MgYCu2 intermetallic [Fm-3m], titanium incorporated on the yttrium sublattice, 1/8 substitution; HSE06; density of electronic states g(E) within roughly 0.4 eV on either side of the Fermi level: 0.575 states/eV per atom
At3La [Cmcm], nanosheet, 2-layer; LDA; electron affinity χ: 4.1 eV
ScAlGe [P4/nmm], (100) surface, 11.6 Å film; LDA (remark: doubtful: it includes the strain energy of another functional's geometry); surface energy γ: 1.4 J/m²
Ba2CuAgAs2 (barium copper silver arsenide) [Amm2]; HSE06; atomic volume: 31 Å³/atom
In3Al2P5 [C2/m]; vdW-DF2; density of electronic states g(E) within roughly 0.4 eV on either side of the Fermi level: 0.448 states/eV per atom
Ti2PdS6 [P-1]; r2SCAN+D3(BJ) (remark: doubtful); directionally averaged hole effective mass (harmonic mean): 1.071 m_0
Ge5Si3 [P-4m2]; GFN1-xTB (tight binding); calculated energy gap between occupied and unoccupied states: 0.154 eV
BaCa2Br6 (barium calcium bromide) [P-31m], (11-20)-oriented surface, slab thickness = 11.0 Å; HSEsol; electron affinity χ: 2.4 eV
Ba2IP7 [P2_1/m], selenium incorporated on the phosphorus sublattice (site 5 of 5), 1/28 substitution; HISS; calculated widest DOS gap near the Fermi level E_F: 1.221 eV; calculated energy gap between occupied and unoccupied states: 1.221 eV; net spin magnetisation per cell: 1 μ_B; largest on-site spin moment: 0.222 μ_B
S2Se6TaW3 [P-6m2], neutral selenium on the sulfur site, relative to the pure elements, supercell of 48 atoms; rev-vdW-DF2 (remark: doubtful: it includes the strain energy of another functional's geometry); formation energy E_f: 0.6 eV
rock-salt ZnO [Fm-3m]; SevenNet-l3i5 (machine-learned potential); atomic volume: 10 Å³/atom; vs measured: ZnO (P63mc): volume = 11.80 Å³/atom (diffraction)
Hf5Nb3In4 intermetallic [Cm]; HSEsol; calculated band gap: 0.0 eV
SSeW [Pnnm], nanosheet, 2-layer; HSE06+D3; ionisation energy: 5.6 eV
Eu2H3Br [P-3m1], (11-20) surface, 4.0 Å film; PBEsol; total magnetic moment per atom: 2.3 μB per atom
Zn3Al intermetallic [R-3m], (11-20)-oriented surface, slab thickness = 4.2 Å; PBEsol; workfunction: 4.3 eV
YAlC (yttrium aluminum carbide) [Cmcm], zinc incorporated on the aluminum sublattice, 1/12 substitution; HSE06; density of electronic states g(E) within roughly 0.4 eV on either side of the Fermi level: 0.098 states/eV per atom
Si2C3 [Cm], neutral Si vacancy (site 4 of 4), 50-atom cell; r²SCAN; net spin magnetisation per cell: 2 μ_B; largest on-site spin moment: 0.367 μ_B
anti-CdI2-type Ti2O [P-3m1], Pb substituting for Ti, 1 in 18; revTPSS; density of electronic states g(E) within roughly 0.4 eV on either side of the Fermi level: 0.442 states/eV per atom
CoAuSn4 intermetallic [P4/mmm], (101)-oriented surface, slab thickness = 3.7 Å; PBEsol+DMFT; max. long-lived d moment (PM state): 0.546 μ_B; largest instantaneous d-shell magnetic moment: 1.467 μ_B; mass enhancement m*/m: 1.431
YbVO3 (ytterbium vanadium oxide) [Pnma]; PBEsol; atomic volume: 11 Å³/atom; vs measured: volume = 10.99 Å³/atom (diffraction)
ZnHg3V4O14 (zinc mercury vanadium oxide) [C2]; HSE06; calculated band gap: 3.1 eV
Sr2Au3Zn4Al intermetallic [C222], lithium incorporated on the zinc sublattice (site 2 of 3), 1/12 substitution; HSE06; density of electronic states g(E) within roughly 0.4 eV on either side of the Fermi level: 0.371 states/eV per atom
BaSrF2 [R-3m], (11-20) surface, 6.6 Å film; r2SCAN+SOC; surface energy γ: 0.4 J/m²
ordered ZnSe0.5Te0.5 (010) surface [Cm], slab thickness = 6.2 Å; LDA (remark: doubtful: it includes the strain energy of another functional's geometry); surface energy γ: 0.5 J/m²
Mn2Co4Ga2C (manganese cobalt gallium carbide) [I4/mmm]; PBEsol; formation enthalpy: -0.2 eV atom⁻¹
Sc4Rh2CuZn intermetallic [R-3m], (10-10)-oriented surface, slab thickness = 6.6 Å; r2SCAN+rVV10; workfunction: 3.5 eV
AlInPSb (11-20) surface [P3m1], slab thickness = 4.2 Å; HSE06; ionisation energy: 5.8 eV
MnNb2S6 (manganese niobium sulfide), neutral niobium vacancy in a sheet, 27-atom simulation cell; HSE06 (remark: not the ground state); net spin magnetisation per cell: 9 μ_B; largest on-site spin moment: 3.349 μ_B
MgZr6Bi2 intermetallic [P-62m], (10-10)-oriented surface, slab thickness = 13.5 Å; r2SCAN+SOC; calculated band gap: 0.0 eV
Mg5Pd4Sn [P4/mmm], Al substituting for Mg (site 3 of 3), 1 in 20; SevenNet-l3i5 (machine-learned potential); substitution energy E_sub: 0.1 eV
AgCuIn2Bi2 intermetallic [F222], (110)-oriented surface, slab thickness = 7.2 Å; r²SCAN (remark: doubtful); density of electronic states g(E) within roughly 0.2 eV on either side of the Fermi level: 0.423 states/eV per atom
rock salt silver(I) chloride [Fm-3m]; TPSS (remark: doubtful: it includes the strain energy of another functional's geometry); formation enthalpy: -0.4 eV atom⁻¹; vs measured: formation enthalpy = -127.1 kJ/mol (298 K)